We ran revPBE+D3 on Fe$_2$Mo$_3$O$_8$ (space group P6$_3$mc) (remark: D3 may have made this false) and found that its volume is 11.1 Å³ per atom. In experiments on it, the volume is 11.20 Å³/atom (diffraction). We ran vdW-DF-cx on Mo$_2$S$_3$ (space group P2$_1$/m) and found that its volume is 16.1 Å³ per atom. In experiments on Mo2S3 (P21/m), the volume is 16.48 Å³/atom (diffraction). When Er$_3$Al$_5$O$_{12}$ (space group Ia$\bar{3}$d) is calculated with PBE, the volume is 10.9 Å³ per atom. In experiments on it, the volume is 10.78 Å³/atom (293 K, diffraction). When cubic TiBr$_4$ is calculated with B3LYP (remark: it relaxed far from the starting structure), the volume is 176.3 Å³ per atom. As measured, it has a volume of 35.67 Å³/atom (diffraction). When defect chalcopyrite HgGa$_2$S$_4$ (space group I$\bar{4}$) is calculated with rVV10, the volume is 23.4 Å³ per atom. As measured, HgGa2S4 (I-4) has a volume of 22.21 Å³/atom (diffraction). When alpha-Al2O3 (space group R-3c) is calculated with PBEsol, the volume is 8.6 Å³ per atom. Experimentally, Al2O3 (R-3c) has a volume of 8.50 Å³/atom (diffraction). We ran BLYP on Ce$_3$Ga$_3$Ge$_2$O$_{10}$S$_3$ (space group P$\bar{6}$2c) and found that its volume is 16.7 Å³ per atom. We ran HSEsol on inverse spinel CoGa$_2$O$_4$ (space group Imma) and found that its volume is 10.0 Å³ per atom. We ran vdW-DF2 on cubic Laves phase NdPt$_2$ and found that its volume is 21.8 Å³ per atom. Measurements on it find a volume of 18.98 Å³/atom (diffraction). We ran rev-vdW-DF2 on tetragonal TlS (space group I4/mcm) and found that its volume is 26.3 Å³ per atom. As measured, it has a volume of 25.76 Å³/atom (diffraction). We ran r2SCAN+D4 on hcp Hf and found that its volume is 22.3 Å³ per atom. As measured, it has a volume of 22.38 Å³/atom (diffraction). We ran rev-vdW-DF2 on Li2In2SiS6 (space group Cc) and found that its volume is 21.9 Å³ per atom. Experiment gives Li2In2SiS6 (Cc) a volume of 21.87 Å³/atom (296 K, diffraction). We ran HSE06 on CeNiC$_2$ (space group Amm2) and found that its volume is 13.4 Å³ per atom. We ran PET-MAD (a learned potential that was trained on r2SCAN), at its own relaxed structure and not DFT's on A15 Mo$_3$Ga (space group Pm$\bar{3}$n) and found that its volume is 15.1 Å³ per atom. As measured, it has a volume of 15.05 Å³/atom (35 K, diffraction). When pyrite-type RuO$_2$ is calculated with PBE0, the volume is 9.5 Å³ per atom. Experiment gives RuO2 (P42/mnm) a volume of 10.46 Å³/atom (diffraction). We ran HSEsol on Ba(N$_3$)$_2$ (space group P2$_1$/m) and found that its volume is 15.7 Å³ per atom. We ran HSEsol on orthorhombic LaFeO$_3$ (space group Pnma) and found that its volume is 11.8 Å³ per atom. Experimentally, it has a volume of 12.11 Å³/atom (diffraction). We ran MS2 on ordered GaSn$_{0.5}$Ge$_{0.5}$S$_3$ (space group Fdd2) and found that its volume is 24.3 Å³ per atom. Experimentally, it has a volume of 23.79 Å³/atom (298 K, diffraction). When Ba$_2$B$_{10}$O$_{17}$ (space group P$\bar{1}$) is calculated with BEEF-vdW, the volume is 11.3 Å³ per atom. When it is measured, the volume is 10.64 Å³/atom (296 K, diffraction). We ran r2SCAN0 on NdN (space group Fm-3m) and found that its volume is 17.0 Å³ per atom. As measured, it has a volume of 17.18 Å³/atom (diffraction). When Ba3NiTa2O9 (space group P-3m1) is calculated with PBE0, the volume is 13.5 Å³ per atom. As measured, Ba3NiTa2O9 (P-3m1) has a volume of 13.53 Å³/atom (diffraction). We ran HSE06+D3 on Na$_2$Zn$_3$(SeO$_3$)$_4$ (space group C2/c) and found that its volume is 13.8 Å³ per atom. When it is measured, the volume is 14.16 Å³/atom (293 K, diffraction). We ran LAK on EuPd2Si2 (space group I4/mmm) and found that its volume is 18.4 Å³ per atom. We ran PBE on A15 Nb$_3$Sn and found that its volume is 18.8 Å³ per atom. Experimentally, it has a volume of 18.42 Å³/atom (diffraction).